{"formula": "TaAl₅C₄Si₂", "sg": "P-3m1", "xc": "LDA", "density [g/cm³]": 4.903, "mean distance to the nearest neighbour [Å]": 2.160, "lattice constant a [Å]": 3.034, "lattice constant c [Å]": 17.84, "mean distance from the Al site to its first shell of neighbours [Å]": 2.057}
{"formula": "Te₃O₅Se₄", "sg": "Amm2", "xc": "HSE", "calculated band gap [eV]": 0.0}
{"formula": "RbAgCuBr₄", "sg": "P4₂/mmc", "case": "+2% biaxial strain in (100), no Poisson relaxation", "xc": "r2SCAN+D3(BJ)", "density of states within about 0.4 eV of the Fermi level [states/eV per atom]": 0.186}
{"formula": "Li₂RhInO₄", "sg": "P-3m1", "xc": "MACE-MPA-0 (machine-learned potential)", "lowest optical phonon at the zone centre (negative if imaginary) [cm⁻¹]": -130.7}
{"formula": "TaWCO", "sg": "P3m1", "xc": "GGA-PBE", "density of states within about 0.2 eV of the Fermi level [states/eV per atom]": 0.808, "mean Fermi velocity [10⁵ m/s]": 1.976}
{"formula": "cinnabar-type mercury oxide", "case": "biaxially strained by +0.75% in the (0001) plane", "xc": "LDA", "calculated band gap [eV]": 1.2, "experimental value": "unstrained HgO (Pnma): band gap = 2.2 eV (at an unstated temperature)"}
{"formula": "In₃P₂As", "sg": "P3m1", "xc": "GGA-PBE", "volume [Å³/atom]": 27}
{"formula": "Sr3Zr2HfO9", "sg": "P4/mmm", "xc": "mBJ", "mean electron mass [m_e]": 0.62}